Simulation summary

Task: estimate the r²SCAN result for BaSrSiO4 (No. 14).
Answer: elastic shear modulus 46 GPa and modulus of elasticity 117 GPa

Task: estimate the r²SCAN result for ordered ZnGa2GeAs0.8P3.2 (No. 82).
Answer: elastic shear modulus 54 GPa and modulus of elasticity 134 GPa

Q: What does r²SCAN give for Hf2Bi (P4/nmm)?
A: The elastic shear modulus is 24 GPa and the modulus of elasticity is 61 GPa.

Q: What does r²SCAN give for ordered In0.25Al0.75P (No. 26)?
A: The elastic shear modulus is 46 GPa and the modulus of elasticity is 117 GPa.

Task: estimate the GGA-PBEsol result for ordered CoGaSn0.5Ge0.5 (No. 160).
Answer: elastic shear modulus 41 GPa and modulus of elasticity 110 GPa

Q: What does r²SCAN give for Na2Ca4(O2)5 (No. 14)?
A: The elastic shear modulus is 40 GPa and the modulus of elasticity is 103 GPa.

Task: estimate the r2SCAN+U result for PtMoO4 (No. 82).
Answer: elastic shear modulus 20 GPa and modulus of elasticity 47 GPa

Q: What does r2SCAN+rVV10 give for Cs2As6Te (No. 2)?
A: The elastic shear modulus is 5 GPa and the modulus of elasticity is 13 GPa.

Task: estimate the r²SCAN result for pyrite-type CdS2.
Answer: elastic shear modulus 26 GPa and modulus of elasticity 70 GPa

Q: What does r2SCAN+rVV10 give for Rh5Bi8 (No. 2)?
A: The elastic shear modulus is 22 GPa and the modulus of elasticity is 60 GPa.

Task: estimate the r²SCAN result for Ra2Pa2O7 (No. 63).
Answer: elastic shear modulus 46 GPa and modulus of elasticity 118 GPa

Q: What does r²SCAN give for Na3Er2IrS6 (No. 12)?
A: The elastic shear modulus is 31 GPa and the modulus of elasticity is 77 GPa.

Task: estimate the r²SCAN result for Mg2Cu3Ga (No. 213).
Answer: elastic shear modulus 66 GPa and modulus of elasticity 163 GPa

Task: estimate the r²SCAN result for ordered Sn0.75Ge0.25PO4 (No. 4).
Answer: elastic shear modulus 42 GPa and modulus of elasticity 100 GPa

Task: estimate the r2SCAN+U result for CaCoAs2O7 (No. 14).
Answer: elastic shear modulus 39 GPa and modulus of elasticity 102 GPa

Task: estimate the r2SCAN+rVV10 result for CuBe4BTe6 (No. 21).
Answer: elastic shear modulus 44 GPa and modulus of elasticity 108 GPa

Task: estimate the r²SCAN result for Pt2Zn (No. 10).
Answer: elastic shear modulus 67 GPa and modulus of elasticity 183 GPa

Task: estimate the r²SCAN result for Re23OsAl24Si24 (No. 38).
Answer: elastic shear modulus 172 GPa and modulus of elasticity 413 GPa

As measured, SiC (F-43m) has a shear modulus of 192 GPa (zinc blende (3C, beta), quoted earlier experiment) and a Young's modulus of 460 GPa (β, single crystal, nanoindentation).
Q: What does r²SCAN give for 3C-SiC (F-43m)?
A: The elastic shear modulus is 204 GPa and the modulus of elasticity is 471 GPa.

Task: estimate the r²SCAN result for La2ThScNi2 (No. 25).
Answer: elastic shear modulus 10 GPa and modulus of elasticity 27 GPa

Q: What does r²SCAN give for Sr16Bi7PdPtSc7O48 (No. 2)?
A: The elastic shear modulus is 76 GPa and the modulus of elasticity is 193 GPa.

Q: What does r²SCAN give for RbScZr2O2N2 (R3m)?
A: The elastic shear modulus is 89 GPa and the modulus of elasticity is 224 GPa.

Q: What does r2SCAN+rVV10 give for PbPdO2 (No. 74)?
A: The elastic shear modulus is 20 GPa and the modulus of elasticity is 56 GPa.

Q: What does r2SCAN+D4 give for Th2HfTe6 (No. 148)?
A: The elastic shear modulus is 13 GPa and the modulus of elasticity is 32 GPa.